DFT results

We ran MACE-MPA-0 (machine-learned potential) on Mg4La4BiAs3O2 (Amm2) and found that its formation energy per atom is -1.48 eV/atom.
When AlCo3Mn2 (Cmmm) is calculated with DFT (PBEsol), the electronic density of states near the Fermi level (within about 0.2 eV) is 0.437 states/eV per atom, the near-EF spin polarization is 89.15 % and the largest atomic spin magnetic moment is 2.645 μ_B.
When Sn4ZnTe5 (I4/mmm) is calculated with PET-OMat-S (machine-learned potential), the Voigt–Reuss–Hill shear modulus is 19.57 GPa, the Young's modulus E in the Hill approximation is 50.07 GPa, the single-crystal elastic constant C11 is 59.11 GPa, the single-crystal elastic constant C12 is 34.55 GPa, the single-crystal elastic constant C13 is 15.05 GPa and the single-crystal elastic constant C33 is 93.44 GPa.
We ran r2SCAN meta-GGA on NiPt6Ru (P4/mmm) and found that its electronic density of states near the Fermi level (within about 0.2 eV) is 1.041 states/eV per atom, its near-EF spin polarization is -7.54 %, its Voigt–Reuss–Hill shear modulus is 89.25 GPa, its Young's modulus E in the Hill approximation is 238.2 GPa, its single-crystal elastic constant C11 is 322.4 GPa and its single-crystal elastic constant C12 is 198.8 GPa.
We ran r2SCAN+D3(BJ) on C10H7Sb3 (P-1) (at a pressure of 1.5 GPa) and found that its lowest ω_opt(Γ) (< 0 if imaginary) is 27.45 1/cm.
When Zr2N2Te (Immm) is calculated with AM05, the median optical transition energy E_med is 3.692 eV.
We ran DFT (PBEsol) on pyrite platinum dinitride (ε_biax = -1.5% in the (111) plane, all other strains zero) and found that its electron effective mass is 0.80 mₑ.
When BiInKCs (R3m) is calculated with LAK, the hole conductivity effective mass (directional harmonic mean) is 0.562 mₑ.
When AuAg3La4 (P4/mmm) is calculated with r2SCAN meta-GGA, the atomic volume is 27.5 Å3/atom.
When AlCu2Ta (P4/mmm) is calculated with PET-OMat-S (machine-learned potential), the bulk modulus B is 151 GPa.
We ran r2SCAN meta-GGA on Sc2NbB6 (P6/mmm) (+5.4% shear strain between [11-20] and [1-100]) and found that its average nearest-neighbour interatomic distance is 1.989 angstrom, its d_min(B–first shell) is 1.744 angstrom and its longest B bond length in the first coordination shell is 1.886 angstrom.
We ran AM05 on ordered Mg0.2Hg0.4Zn0.4Te (Imm2) and found that its atomic volume is 32.5 Å3/atom.
We ran r2SCAN meta-GGA on ordered In2Se0.5S0.5 (R-3m) (at a pressure of 2 GPa) and found that its electronic density of states near the Fermi level (within about 0.4 eV) is 0.321 states/eV per atom.
When Hf2Pt2S3Se5 (Pm) is calculated with r2SCAN+rVV10, the strong-absorption onset (α = 10 μm⁻¹) is 1.680 eV, the reflectance (589 nm) is 47.07 %, the refractive index n (λ = 589 nm) is 4.717, the extinction coefficient at 589 nm is 1.721, the refractive index n (λ = 193 nm) is 2.264 and the extinction coefficient at 193 nm is 1.570.
We ran PET-OMat-S (machine-learned potential) on Ni3Pt5Co2 (C2/m) and found that its lowest ω_opt(Γ) (< 0 if imaginary) is 74.13 1/cm.
When scheelite-type scandium orthovanadate (-0.8% axial strain in the [110] direction) is calculated with r2SCAN meta-GGA, the strain-induced change in total energy is 0.211 meV atom⁻¹ and the uniaxial tensile stress (negative in compression) is -0.737 GPa.
When AgBC4PN3 (R3m) is calculated with HSE06 hybrid DFT, the unit-cell parameter a is 8.164 angstrom, the unit-cell parameter c is 10.85 angstrom, the density ρ is 1.907 g/cm³, the average nearest-neighbour interatomic distance is 1.380 angstrom, the d_min(N–first shell) is 1.151 angstrom and the longest N bond length in the first coordination shell is 1.151 angstrom.
When ZnCaSe2 (I-42d) is calculated with DFT (PBEsol), the electron effective mass is 0.19 mₑ.
We ran SevenNet-0 (machine-learned potential) on Fe9Co2Mn (P4/mmm) and found that its single-crystal elastic constant C44 is 111.3 GPa, its νH is 0.416, its aggregate compressional wave velocity VP is 6.024 km s⁻¹, its transverse elastic wave velocity in the polycrystal is 2.283 km s⁻¹ and its Debye temperature from elastic constants is 342.1 K.
When Sr3SiO (Imma) (+1% (100) biaxial strain) is calculated with r2SCANh, the calculated Eg is 0.77 eV. In the lab, unstrained Sr3SiO (Pnma) shows a band gap of 0.84 eV (powder, diffuse reflectance).
We ran r2SCAN meta-GGA on CaNiOS (Cmc21) and found that its density ρ is 3.885 g/cm³, its average nearest-neighbour interatomic distance is 2.055 angstrom, its unit-cell parameter a is 3.715 angstrom, its lattice parameter b is 6.451 angstrom, its unit-cell parameter c is 10.47 angstrom and its mean radius of the first coordination shell around the nickel site is 1.884 angstrom.
When MoNb3Se2Te6 (P3m1) (-1% axial strain in the [1-100] direction) is calculated with rev-vdW-DF2, the atomic volume is 24.9 Å3/atom.
When ordered Cs0.5K0.5InF3 (R3) (+2.4% (10-10) biaxial strain) is calculated with r2SCAN meta-GGA, the unit-cell parameter c is 15.91 angstrom, the density ρ is 4.327 g/cm³, the average nearest-neighbour interatomic distance is 2.298 angstrom, the d_min(F–first shell) is 2.089 angstrom, the longest F bond length in the first coordination shell is 2.106 angstrom and the lattice strain Δd/d0 of the (10-10) planes is -4.062 %.
When hexagonal La2O3 (P-3m1) (+2% uniaxial strain along [11-20], other dimensions held) is calculated with DFT (PBEsol), the average nearest-neighbour interatomic distance is 2.430 angstrom, the d_min(La–first shell) is 2.366 angstrom and the longest La bond length in the first coordination shell is 2.735 angstrom.